Simulation summary

At the MS2 level, cubic BAs [F-43m] (-0.8% biaxial strain in the (111) plane) shows a V/N of 13.4 Å^3/atom. Measurements on unstrained BAs (F-43m) find a volume of 13.63 Å³/atom (diffraction).
At the LDA (VWN) level, cubic LiAg2Al [#225] shows an electronic DOS in a window of about ±0.2 eV centered on the Fermi energy of 0.269 states/eV per atom and an average band velocity magnitude at E_F of 12.20 10⁵ m/s.
According to PBEsol+D3(BJ), trigonal SrMg2Sb2 [#164] has a V/N of 28.6 Å^3/atom. Experiment gives it a volume of 29.96 Å³/atom (diffraction).
According to GGA-PBEsol, InAlP2 [P3m1] (-0.8% biaxial strain in the (0001) plane) has a longitudinal acoustic velocity (polycrystalline average) of 5.855 km/s, a polycrystalline transverse sound velocity of 3.143 km/s and an elastic-constant Debye temperature T_D of 369.9 K.